formula	space group	experiment	theory	volume [Å³ per atom]
barium arsenide (Ba<sub>2</sub>As)	R-3m, no. 166	Ba2As (I4/mmm): volume = 38.07 Å³/atom (diffraction)	r²SCAN+rVV10	50.4